First-principles data

Compound	Space group	System	measured	Theory	Result
Ni2Zn2SbAs	P4mm, tetragonal	-	-	optB88-vdW	lowest optical phonon at the zone centre (negative if imaginary) 90.87 cm⁻¹
Ge3Sb4	P63/m, hexagonal	-	-	PET-OMat-S (machine-learned potential)	lowest optical phonon at the zone centre (negative if imaginary) 20.97 cm⁻¹
Mg2AsI	R3m, rhombohedral	-	-	PET-MAD-S 1.6 (machine-learned potential)	lowest optical phonon at the zone centre (negative if imaginary) 35.07 cm⁻¹
Y2ScInN4	Cm	-	-	DFT-PBEsol	lowest optical phonon at the zone centre (negative if imaginary) 107.1 cm⁻¹
FeSi-type CoSi	-	-	-	DFT-PBE	lowest optical phonon at the zone centre (negative if imaginary) 185.3 cm⁻¹
Li2AgAl	Fm-3m	-	-	DFT-PBEsol	lowest optical phonon at the zone centre (negative if imaginary) 138.1 cm⁻¹
WReS6	P4/mmm, tetragonal	-	-	PET-MAD-S 1.6 (machine-learned potential)	lowest optical phonon at the zone centre (negative if imaginary) -126.5 cm⁻¹
Al2NP	R3m, rhombohedral	-0.75% strain applied along the [0001] axis	-	DFT-PBE	lowest optical phonon at the zone centre (negative if imaginary) 151.2 cm⁻¹
PtGeAs	F-43m, cubic	-	-	DFT (LDA)	lowest optical phonon at the zone centre (negative if imaginary) 165.8 cm⁻¹
LaLuAl2O6	I-42m, tetragonal	at 1.5 GPa	-	DFT-PBE	lowest optical phonon at the zone centre (negative if imaginary) -151.2 cm⁻¹
TaNb4N5	R-3m	-	-	PET-OMat-S (machine-learned potential)	lowest optical phonon at the zone centre (negative if imaginary) 72.07 cm⁻¹
Mo4SSe4Te3	P3m1, trigonal	+3% biaxial strain in (0001), no Poisson relaxation	-	PBE+D3(BJ)	lowest optical phonon at the zone centre (negative if imaginary) 16.68 cm⁻¹
B2 RuAl	Pm-3m	+2.4% biaxial strain in the (001) plane	-	MACE-MPA-0 (machine-learned potential)	lowest optical phonon at the zone centre (negative if imaginary) 257.8 cm⁻¹
LiHgAs3O6	R3, rhombohedral	-	-	MACE-MPA-0 (machine-learned potential)	lowest optical phonon at the zone centre (negative if imaginary) 57.11 cm⁻¹
MnSi2	I4/mmm, tetragonal	-	-	DFT-PBE	lowest optical phonon at the zone centre (negative if imaginary) 267.9 cm⁻¹
CaSn2Sb2	P-3m1, trigonal	-	-	PET-OMAD-S (machine-learned potential)	lowest optical phonon at the zone centre (negative if imaginary) 49.89 cm⁻¹
AgEuHfWO6	F-43m, cubic	-	-	SevenNet-0 (machine-learned potential)	lowest optical phonon at the zone centre (negative if imaginary) -170.8 cm⁻¹
TiPtZn2	Fm-3m	-	-	DFT-PBE	lowest optical phonon at the zone centre (negative if imaginary) 109.3 cm⁻¹
NbSe2F	P212121, orthorhombic	-	-	SevenNet-l3i5 (machine-learned potential)	lowest optical phonon at the zone centre (negative if imaginary) 31.81 cm⁻¹
CdF2	-	sheet, +0.8% uniaxial strain along a shortest lattice vector	-	PET-OMat-S (machine-learned potential)	lowest optical phonon at the zone centre (negative if imaginary) 232.3 cm⁻¹
NbCrCN	P3m1, trigonal	-	-	MACE-MPA-0 (machine-learned potential)	lowest optical phonon at the zone centre (negative if imaginary) 153.8 cm⁻¹
PbGe7	Pmm2, orthorhombic	-	-	GFN1-xTB (tight binding)	lowest optical phonon at the zone centre (negative if imaginary) 16.83 cm⁻¹
LuTaO4	P-4m2, tetragonal	-	-	MACE-MPA-0 (machine-learned potential)	lowest optical phonon at the zone centre (negative if imaginary) -123.7 cm⁻¹
Al4TeSe2S	P3m1, trigonal	lattice fixed to that of Ga4TeSe2S	-	PET-MAD-S 1.6+D3(BJ) (machine-learned potential)	lowest optical phonon at the zone centre (negative if imaginary) 26.34 cm⁻¹
CaMgFeH6	F-43m, cubic	+1.5% biaxial strain in (110), no Poisson relaxation	-	SevenNet-0 (machine-learned potential)	lowest optical phonon at the zone centre (negative if imaginary) -320.9 cm⁻¹
2H-MoTe2	P63/mmc	+2% biaxial strain in the (0001) plane	-	DFT (LDA)	lowest optical phonon at the zone centre (negative if imaginary) 25.49 cm⁻¹
La2Co3Cu3	Pmmm, orthorhombic	-	-	PET-OMat-S (machine-learned potential)	lowest optical phonon at the zone centre (negative if imaginary) 23.98 cm⁻¹
cubic perovskite RbZnF3	-	-	refractive index = 1.508 (powder, at 589 nm, grain immersion)	PBE+D3(BJ)	lowest optical phonon at the zone centre (negative if imaginary) 116.7 cm⁻¹; mean electronic relative permittivity 2.488; long-wavelength refractive index (mean over directions) 1.577; birefringence (extraordinary less ordinary index) 0.000
WO3	Cmcm, orthorhombic	[001], [100] shear strain component = +3%	-	DFT-PBE	lowest optical phonon at the zone centre (negative if imaginary) 68.64 cm⁻¹
matlockite (PbFCl)	-	-	-	DFT (r2SCAN)	lowest optical phonon at the zone centre (negative if imaginary) 45.46 cm⁻¹
antiperovskite Ti3AlC	-	-	-	DFT-PBEsol	lowest optical phonon at the zone centre (negative if imaginary) 226.7 cm⁻¹
A15 Nb3Si	-	at 6 GPa	-	DFT-PBEsol	lowest optical phonon at the zone centre (negative if imaginary) 26.40 cm⁻¹